Simulation summary

formula	space group	case	method	calculated electronic band gap [eV]	experiment
chalcopyrite CuBS2	-	-	EV93	1.96	optical gap = 3.61 eV (at an unstated temperature, by diffuse reflectance, on a powder)
scheelite-type LuVO4	-	under biaxial strain of +2.4% in the (110) plane	TPSSh	3.46	unstrained LuVO4 (I41/amd): band gap = 3.8 eV (single crystal)
hafnium molybdenum nitride HfMo2N2	Immm	cell parameters taken from HfTi2N2	HISS+SOC	0.00	-
InSCl	R3m	-	HSE06+D3(BJ)	3.16	-
PtZnGe4N4	P42/mcm	-	N12-SX	2.50	-
Al3B2NP4	R3m	cell parameters taken from Ga3B2NP4	HISS	1.27	-
tin silicide Sn2Si3	R3m	cell parameters taken from Ge2Si3	GGA-PBEsol	0.00	-
Na2HgSiS4	I-42m	-3% uniaxial strain along [110]	HISS	2.91	-
MgCdSeTe	R3m	under an applied pressure of 2 GPa	HSE06	1.88	-
cadmium zinc indium oxide CdZnIn4O8	R3m	-	HSE06	2.07	-
LuTaN2O	Pmc21	-	r²SCAN	1.88	-
cadmium lanthanum oxide CdLa3O	Pm-3m	ε = +2% along [110], all other strain components zero	HSE12s	0.00	-
intermetallic MgZrIrCo	F-43m	under biaxial strain of +3% in the (110) plane	HSE06	0.00	-
cadmium zinc selenide CdZn2Se3	P3m1	under an applied pressure of 4.5 GPa	HSE06	1.98	-
InAl2PAs2	I-4m2	at 3 GPa	HSE06	1.98	-
Na2BaSiS4	I-42m	-	HSE06	3.97	-
Hf2CN4	P-3m1	-	QSGW	4.27	-
GaAlB2N4	Pm	-	GW (G0W0 from r2SCAN)	5.30	-
GaAlS2Se	Cm	+2.4% uniaxial strain along [010], other dimensions held	GW (G0W0 from HSE06)	3.56	-
Cs2MgGeTe4	I-42m	-	HSE06	1.75	-
ZrMo3CN3	Amm2	cell parameters taken from ZrNb3CN3	HSE06	0.00	-
calcium indium oxide CaIn2O4	P21/m	-	r²SCAN	2.61	CaIn2O4 (Pnma): band gap = 3.2 eV (powder, approximate, RuO2-loaded photocatalyst)
CaGeO3 perovskite	Pnma	-0.75% biaxial strain in the (100) plane	GGA-PBEsol	2.43	-
intermetallic PtAu2Cu4	I4/mmm	-	HSE06	0.00	-
intermetallic TiAg2Zn	I4/mmm	-	HSE06	0.00	-
Sb2Se2Te	R3m	-1% axial strain in the [0001] direction	HSE06+D3(BJ)	0.39	-
Sn2Cd3SeTe4	R-3m	-	r2SCAN+rVV10	0.00	-
w-BN	P63mc	+2.25% shear strain between [11-20] and [1-100]	HSE06	6.43	unstrained BN (hexagonal, P63/mmc): band gap = 5.97 eV (single crystal)
AlBP2	R3m	-	r2SCANh	1.33	-
intermetallic Y2ZnIn3	Cm	cell parameters taken from Ca2ZnIn3	HSE06	0.00	-
TiTa2Nb5	I4/mmm	-	HSE06	0.00	-
SiGe	Iba2	-	TPSS	0.00	Si0.5Ge0.5 (alloy, amorphous): optical gap = 1.45 eV (film, hydrogenated a-Si,Ge:H, about 50 at.% Ge, glow discharge, Tauc plot)